HfTiN₂Cl₂ (P2₁/m, #11); PBE+D3(BJ); lattice parameter along the a axis: 8.050 angstrom; b: 3.381 angstrom; c: 8.856 angstrom; calculated density: 5.019 g/cm^3; average nearest-neighbour interatomic distance: 2.190 angstrom; angle β between the conventional lattice vectors a and c: 116.7 °
(110) rock-salt CaSe surface, 8.4 Å film; revTPSS; IP: 4.5 eV
Na₃Ba₃BiP₂ (P6̄, #174); PBE+D3(BJ); average volume per atom: 30 Å³/atom
(101̄0) Ta₂WN₃ surface (P6̄2m, #189), 13.4 Å film; DFT-PBEsol; average nearest-neighbour interatomic distance: 2.023 angstrom; film thickness measured between the outermost atomic centers: 12.37 angstrom; shortest interatomic distance d_min: 1.937 angstrom
B2SbAs (R3m); DFT-PBEsol; average volume per atom: 16 Å³/atom
NbVO4 (I41md); MACE-MPA-0 (machine-learned potential); average volume per atom: 12 Å³/atom
YGaAl₂O₆ (R3, #146); revPBE; electron effective mass: 0.38 mₑ
PtTe₂, (10-10) film, about 14 Å thick, with Se for the outermost Te; DFT-PBEsol; average nearest-neighbour interatomic distance: 2.615 angstrom; vertical height h between the lowest and highest atoms: 12.09 angstrom; distance from a substituted site to the nearest host atom in the film: 2.531 angstrom
Cd2Zn3S5 (Cm), neutral S vacancy (site 1 of 5), 30-atom cell, from the pure elements; DFT-PBE (remark: doubtful: it includes the strain energy of another functional's geometry); formation energy: 1.5 eV
(101̄0) Ga₃Al₃As₂PSb₃ surface (P31m, #157), 6.3 Å film; PBE+D3; IP: 4.9 eV
w-BN (P63mc), (11-20) surface, 3.8 Å film; DFT (LDA); surface energy per unit area: 3.1 J m-2
HfSeTe, iodine-for-tellurium substitution (ITe) in a sheet, 14.3% I; SCAN; calculated electronic gap between occupied and empty levels: 0.000 eV
(110) In₂TeSe surface (P4/mmm, #123), 15.3 Å film; DFT-r2SCAN; mean density of states in a window of roughly ±0.2 eV centred on EF: 0.465 states/eV per atom
MoO3-II (P21/m), sheet, 1 layer; DFT (LDA); formation energy per atom: -2.2 eV/atom
TiNiGa (P6̄2m, #189); DFT-PBEsol; average volume per atom: 13 Å³/atom; vs observed: volume = 14.08 Å³/atom (diffraction)
PbSnO₂ (P2₁/m, #11), sheet, 1 layer; HSE06@PBE; E_vac − E_CBM: 1.9 eV